[PET-OMat-S (machine-learned potential)] VCo3B2 (P6/mmm): lowest zone-center optical phonon frequency (negative if imaginary) = -49.77 cm^-1
[HSEsol] Sr2RhZnN (P4/mmm): volume per atom = 21.4 Å^3/atom
[GGA-PBEsol] TiCo2Al2 (R3m), -3% uniaxial strain along [0001]: DOS near E_F (about ±0.2 eV) = 0.993 states/eV per atom, spin polarisation in the vicinity of the Fermi level = -20.03 %, max. atomic spin moment m_s = 0.652 μ_B, E(ε) − E(0) = 8.197 meV per atom, stress along the uniaxial loading direction (positive for tension) = -6.544 GPa
[HSE06 hybrid DFT] PbO2 (I41/amd), +1% biaxial strain in the (100) plane: volume per atom = 15.9 Å^3/atom; vs measured: unstrained PbO2 (P42/mnm): volume 13.87 Å³/atom (diffraction)